According to WC, CoAl2O4 [Fd-3m] has a maximum spin magnetic moment on a single atom of 2.571 μB. Measurements on CoAl2O4 (Fd-3m) find an ordered moment of 2.4 μB (spinel, powder, for Co, 1.6 K, zero-field 59Co NMR with measured hyperfine coupling).

According to PBEsol, MnSe [P3̄m1, no. 164] (remark: doubtful) has a maximum spin magnetic moment on a single atom of 3.861 μB.

At the PBE+D3 level, Se substituting for I (site 1 of 2) in 4H-CdI2 [P63mc] (1 in 16) shows a maximum spin magnetic moment on a single atom of 0.394 μB.

According to r2SCAN+rVV10, the (100) surface of rutile VO2 [P42/mnm] (11.3 Å film) (remark: doubtful: differences from other cells or methods may come from unequal k-meshes, smearings or other settings) has a maximum spin magnetic moment on a single atom of 1.059 μB.

According to PBEsol, the (11-20) surface of GdLaO3 [P3m1] (7.6 Å film) has a maximum spin magnetic moment on a single atom of 6.773 μB.

According to HSE06, a sheet of CrSiTeS2 (remark: not the ground state) has a maximum spin magnetic moment on a single atom of 3.230 μB.

According to PBEsol, Hf₂Ti₂VN₅ [Imm2, no. 44] (remark: doubtful) has a maximum spin magnetic moment on a single atom of 0.295 μB.

According to r2SCAN, EuIn₂As₂ [P6₃/mmc, no. 194] has a maximum spin magnetic moment on a single atom of 6.836 μB.

At the LDA (VWN) level, an ultrathin sheet of CdCl2-type CoCl₂ (thickness of 2 layers) shows a maximum spin magnetic moment on a single atom of 2.486 μB.

At the PBE level, neutral antisite Nb on the Li sublattice (Nb_{Li}) in ferroelectric LiNbO₃ [R3c, no. 161] (supercell size: 40 atoms) (remark: doubtful) shows a maximum spin magnetic moment on a single atom of 0.467 μB.

According to r2SCAN, spinel CoCr2O4 [Fd-3m] (remark: doubtful: the run may have ended in a false, metastable or unconverged electronic or spin state) has a maximum spin magnetic moment on a single atom of 2.894 μB.

At the PBEsol level, Mn incorporated on the Cu sublattice (Mn_{Cu}) in LaYAuCuO₄ [P6̄m2, no. 187] (sublattice concentration 1/6) (remark: doubtful) shows a maximum spin magnetic moment on a single atom of 3.125 μB.